How well do first-principles methods describe NaAu3Ge (Pa-3)?

Volume
- calculated, r2SCAN meta-GGA: 18.78 Å³/atom
- experiment: 18.35 Å³/atom (diffraction)